{"formula": "CsTlCl2", "sg": "P-3m1", "xc": "PET-MAD-S 1.6 (machine-learned potential)", "shear modulus (Hill average) [GPa]": 6.57, "Young's modulus (Hill average) [GPa]": 17.50, "elastic constant C11 [GPa]": 21.81, "elastic constant C12 [GPa]": 13.88, "elastic constant C13 [GPa]": 13.85, "elastic constant C33 [GPa]": 30.88}
{"formula": "galena (PbS)", "sg": "Fm-3m, No. 225", "xc": "r2SCAN+rVV10", "volume [Å³/atom]": 26.1, "expt.": "volume = 25.91 Å³/atom (150 K, diffraction)"}
{"formula": "RuPC", "sg": "Pmm2, No. 25", "xc": "DFT (PBEsol)", "remark": "doubtful: it includes the strain energy of another functional's geometry", "energy of formation [eV/atom]": 0.54}
{"formula": "GaS", "case": "atomically thin sheet, ε_biax = +3.6% in plane", "xc": "PBE0", "computed smallest direct gap [eV]": 3.059}
{"formula": "NiAs-type MoN", "sg": "P63/mmc", "xc": "PET-OMat-S (machine-learned potential)", "volume [Å³/atom]": 10.1, "expt.": "MoN (P63mc): volume = 10.01 Å³/atom (diffraction)"}
{"formula": "BiInPt₂", "sg": "Pmn2₁, No. 31", "xc": "PET-OMAD-S (machine-learned potential)", "remark": "doubtful: it relaxed to a cell whose proportions differ from the given one's by over 8%", "volume [Å³/atom]": 20.1}
{"formula": "CrTe2", "case": "sheet, +4% uniaxial strain in its plane, at right angles to a shortest lattice vector", "xc": "CHGNet 0.3.0 (machine-learned potential)", "energy relative to the unstrained cell [meV/atom]": 2.368, "uniaxial stress, positive in tension [N/m]": 0.479}
{"formula": "vacancy-ordered double perovskite HfCs₂Cl₆", "xc": "DFT (PBE)", "volume [Å³/atom]": 34.5}
{"formula": "NbW2S6", "case": "sheet, +2.4% uniaxial strain along a shortest lattice vector, other dimensions held", "xc": "PET-MAD-S 1.6 (machine-learned potential)", "energy relative to the unstrained cell [meV/atom]": 6.564, "uniaxial stress, positive in tension [N/m]": 2.810}
{"formula": "AlLaGe", "sg": "I4₁md, No. 109", "xc": "r2SCAN meta-GGA", "density of states within about 0.2 eV of the Fermi level [states/eV per atom]": 0.192, "shear modulus (Hill average) [GPa]": 50.94, "Young's modulus (Hill average) [GPa]": 124.8, "elastic constant C11 [GPa]": 109.5, "elastic constant C12 [GPa]": 52.34, "elastic constant C13 [GPa]": 48.93}
{"formula": "SnGeTe4", "case": "sheet", "xc": "revPBE", "work function [eV]": 4.94}
{"formula": "ABW-type AlCsSiO₄", "case": "under +3.6% shear between [010] and [001]", "xc": "MACE-MPA-0 (machine-learned potential)", "energy relative to the unstrained cell [meV/atom]": 3.315, "shear stress [GPa]": 1.723}
{"formula": "Pr2NiC4", "sg": "Ibam", "xc": "DFT (PBE)", "lattice constant a [Å]": 7.512, "lattice constant b [Å]": 10.39, "lattice constant c [Å]": 5.307}
{"formula": "Pb2MgS2Se", "sg": "P-3m1", "xc": "DFT (PBEsol)", "energy of formation [eV/atom]": -0.79}
{"formula": "MnFePtPd", "sg": "Cmmm", "xc": "DFT (PBEsol)", "longest distance from Mn to its first shell of neighbours [Å]": 2.725}
{"formula": "ordered Sn₀.₅Si₀.₅O₂", "sg": "P2₁, No. 4", "xc": "SevenNet-l3i5 (machine-learned potential)", "lowest optical phonon at the zone centre (negative if imaginary) [cm⁻¹]": -28.76}
{"formula": "c-Hf₃N₄", "xc": "MACE-MPA-0 (machine-learned potential)", "volume [Å³/atom]": 10.7, "expt.": "volume = 10.75 Å³/atom (diffraction)"}
{"formula": "ordered Zr₀.₅Ti₀.₅Cu", "sg": "Pmma, No. 51", "xc": "PBE+SOC", "density of states at the Fermi level [states/eV per atom]": 1.045}
{"formula": "LiNbNCl", "sg": "P-6m2", "case": "+2.4% biaxial strain in the (0001) plane, other dimensions held", "xc": "PBE+D3(BJ)", "mean distance to the nearest neighbour [Å]": 2.259, "shortest distance from Cl to its first shell of neighbours [Å]": 2.576, "longest distance from Cl to its first shell of neighbours [Å]": 2.576}
{"formula": "CuCa₂O₃", "sg": "Immm, No. 71", "xc": "DFT (PBEsol)", "volume [Å³/atom]": 12.3, "expt.": "volume = 12.56 Å³/atom (diffraction)"}
{"formula": "Co₄Fe₃Mn", "sg": "Cm, No. 8", "xc": "DFT (PBEsol)", "spin polarisation near the Fermi level [%]": -28.44, "largest spin moment on one atom [μB]": 2.589}
{"formula": "high-temperature hexagonal CsCuCl3", "sg": "P63/mmc", "case": "at 2 GPa", "xc": "DFT (PBE)", "change in volume [%]": -9.834}
{"formula": "LaSbRu₂O₆", "sg": "R32, No. 155", "xc": "CHGNet 0.3.0 (machine-learned potential)", "lowest optical phonon at the zone centre (negative if imaginary) [cm⁻¹]": -111.4}
{"formula": "MoNbN₂", "sg": "P-3m1, No. 164", "case": "under biaxial strain of -1% in the (0001) plane", "xc": "r2SCAN meta-GGA", "computed band gap [eV]": 0.00}